{"compound": "vanadium nitride (VN)", "space_group": "Fm-3m, cubic", "method": "GFN1-xTB (tight binding)", "volume [Å³ per atom]": 8.3, "experiment": "volume 8.77 Å³/atom (diffraction)"}
{"compound": "CuInSiO4", "space_group": "I2_12_12_1, orthorhombic", "method": "rev-vdW-DF2", "remark": "doubtful: it includes the strain energy of another functional's geometry", "formation energy [eV per atom]": -1.82}
{"compound": "indium manganese iron oxide (In2MnFeO6)", "space_group": "P-6m2, hexagonal", "method": "CHGNet 0.3.0 (machine-learned potential)", "elastic constant C44 [GPa]": 60.01, "Poisson's ratio (Hill average)": 0.340, "longitudinal speed of sound in a polycrystal [km/s]": 5.875, "transverse speed of sound in a polycrystal [km/s]": 2.892, "elastic Debye temperature [K]": 419.0}
{"compound": "MoSiC2", "space_group": "P63mc", "method": "PBE", "density [g/cm³]": 5.226, "mean distance to the nearest neighbour [Å]": 1.939, "lattice constant a [Å]": 3.116, "lattice constant c [Å]": 11.19, "mean distance from the Mo site to its 4 nearest neighbours [Å]": 2.053}